r2SCAN+rVV10 gives orthorhombic Mo2NbRe (space group Immm) a volume of 16 Å³/atom.

r2SCAN meta-GGA predicts that rhombohedral EuO6RhSr3 (space group R-3c) has a volume of 14 Å³/atom.

r2SCAN meta-GGA gives orthorhombic Hg2O4Si (space group Fddd) a volume of 14 Å³/atom.

r2SCAN meta-GGA gives hexagonal BNaO4Si (space group P6_3) a volume of 10 Å³/atom. Experimentally, BNaO4Si (P21/c) has a volume of 10.20 Å³/atom (diffraction).

r2SCAN+rVV10 gives monoclinic Ba2Br2CdO2 (space group C2/m) a volume of 25 Å³/atom.

r2SCAN meta-GGA predicts that rhombohedral O2RbY (space group R-3m) has a volume of 17 Å³/atom.

r2SCAN meta-GGA predicts that rhombohedral RbS2Y (space group R-3m) has a volume of 27 Å³/atom. Experimentally, it has a volume of 26.95 Å³/atom (302 K, diffraction).

r2SCAN meta-GGA predicts that In2CrSiO8 (space group Amm2) has a volume of 13 Å³/atom.